First-principles data

Crystal; Symmetry; System; experiment; Method; Remark; Result
Na3EuBi2S6; C2/m; -; -; HSE12s; -; max. atomic spin moment m_s 5.938 μ_B
Mn₂OSe; #122; -; -; LDA; not the ground state; max. atomic spin moment m_s 4.217 μ_B
MnBeGeSiAs₄; #82; -; -; HSE06; -; max. atomic spin moment m_s 4.388 μ_B
NiSnF₆ (nickel tin fluoride); #148; -3% uniaxial strain along [0001], other dimensions held; -; LDA; -; "max. atomic spin moment m_s 1.674 μ_B; strain energy 4.907 meV atom⁻¹; uniaxial stress (+ tensile, − compressive) -3.324 GPa"
K₂MnCl₄Br₂; #139; +1.2% biaxial strain in the (001) plane; -; PBEsol; -; "max. atomic spin moment m_s 2.824 μ_B; strain energy 0.468 meV atom⁻¹; average in-plane stress (tensile positive) 0.232 GPa"
ZrMn₂O₆ (zirconium manganese oxide); #162; at 10 GPa; -; r²SCAN+rVV10; not the ground state; max. atomic spin moment m_s 2.568 μ_B
Sr₂MnO₂Cl₂; #139; -; -; r²SCAN+rVV10; -; max. atomic spin moment m_s 4.215 μ_B
EuAgSeF; P4/nmm; +3% uniaxial strain along [110]; -; HSE06; -; "max. atomic spin moment m_s 6.878 μ_B; strain energy 3.348 meV atom⁻¹; uniaxial stress (+ tensile, − compressive) 1.714 GPa"
SrMoF₆ (strontium molybdenum fluoride); #149; -; -; BEEF-vdW; -; max. atomic spin moment m_s 1.716 μ_B
FeAlH₆ (iron aluminum hydride); #148; -; -; BEEF-vdW; -; max. atomic spin moment m_s 1.088 μ_B
Ni₂SnO₄ (nickel tin oxide); #227; -; -; PBEsol; not the ground state; "max. atomic spin moment m_s 1.541 μ_B; ν_VRH 0.382; isotropic aggregate V_P 6.183 km s⁻¹; polycrystalline transverse sound velocity 2.705 km s⁻¹; θ_D^el 409.6 K"
PbSb2O6-type MnSb₂O₆; -; -; MnSb2O6 (P321): ordered moment = 4.12 μB (for Mn, 6 K, neutron powder diffraction); SCAN; -; max. atomic spin moment m_s 4.583 μ_B
MgMnCr4Se8; F-43m; -; -; B3PW91; -; max. atomic spin moment m_s 4.413 μ_B
NiCN2; Cmcm; -; -; HSE12s; -; max. atomic spin moment m_s 1.659 μ_B
FePtO3; R-3; -; -; HSE06; not the ground state; max. atomic spin moment m_s 3.901 μ_B
Ba₂LaRuO₆ (barium lanthanum ruthenium oxide); #2; at 8 GPa; Ba2LaRuO6 (P-1) at ambient pressure: ordered moment = 1.96 μB (powder, for Ru, neutron diffraction); r2SCAN; not the ground state; max. atomic spin moment m_s 1.785 μ_B
EuOH; #166; -1.5% biaxial strain in the (0001) plane; -; PBEsol; -; "max. atomic spin moment m_s 6.068 μ_B; strain energy 4.427 meV atom⁻¹; average in-plane stress (tensile positive) -3.679 GPa"
FeTaF₆ (iron tantalum fluoride); #225; -2% uniaxial strain along [001]; -; HSE06; -; max. atomic spin moment m_s 3.725 μ_B
KIrF₆ (potassium iridium fluoride); #166; -; -; r2SCAN; -; max. atomic spin moment m_s 1.063 μ_B
CdI2-type VI₂; #164; +3% uniaxial strain along [1-100], other dimensions held; -; r²SCAN+D3(BJ); -; "max. atomic spin moment m_s 2.826 μ_B; strain energy 5.474 meV atom⁻¹; uniaxial stress (+ tensile, − compressive) 1.767 GPa"
Ni₄SnSiO₈; #216; -; -; DD-r²SCANH; -; max. atomic spin moment m_s 1.713 μ_B
Sr₂CrNbO₆ (strontium chromium niobium oxide); #12; at 4 GPa; -; r2SCAN; not the ground state; max. atomic spin moment m_s 2.461 μ_B
GeCu₂O₄; #70; +2% biaxial strain in the (110) plane; unstrained GeCu2O4 (I41/amd): ordered moment = 0.89 μB (for Cu, 2 K, neutron powder diffraction); PBEsol; doubtful: it relaxed to a cell whose proportions differ from the given one's by over 8%; "max. atomic spin moment m_s 0.552 μ_B; strain energy 3.894 meV atom⁻¹; average in-plane stress (tensile positive) 2.812 GPa"
Eu₃Sn₂Se₂Te₃; #160; -; -; HSE06; -; max. atomic spin moment m_s 6.947 μ_B
2H-VTe2; P63/mmc; on the lattice of MoTe2; -; r2SCAN; -; max. atomic spin moment m_s 1.196 μ_B
VGaF6; R-3; +1.5% biaxial strain in the (0001) plane; -; MS2; -; max. atomic spin moment m_s 1.817 μ_B
Ba₂HoSbO₆; #225; -3% biaxial strain in the (001) plane; -; PBEsol; not the ground state; "max. atomic spin moment m_s 3.849 μ_B; average in-plane stress (tensile positive) -11.63 GPa"
Ag₂RuBr₆ (silver ruthenium bromide); #148; -; -; TM; -; max. atomic spin moment m_s 1.066 μ_B
Ba₂CuNiO₄ (barium copper nickel oxide); #12; -3% biaxial strain in the (001) plane, other dimensions held; -; r2SCAN; -; "max. atomic spin moment m_s 0.560 μ_B; strain energy 21.40 meV atom⁻¹; average in-plane stress (tensile positive) -7.745 GPa"
Cu₂MoBr₆ (copper molybdenum bromide); #148; -2.4% biaxial strain in the (0001) plane; -; HSE06+D3(BJ); -; "max. atomic spin moment m_s 1.664 μ_B; strain energy 7.596 meV atom⁻¹; average in-plane stress (tensile positive) -2.216 GPa"
RbCrS₂ (rubidium chromium sulfide); #160; +2% biaxial strain in the (10-10) plane, other dimensions held; -; HSE06; -; "max. atomic spin moment m_s 3.078 μ_B; strain energy 7.344 meV atom⁻¹; average in-plane stress (tensile positive) 2.594 GPa"
CsCuAlF6; C2; on the lattice of CsAgAlF6; -; HSE06; -; max. atomic spin moment m_s 0.845 μ_B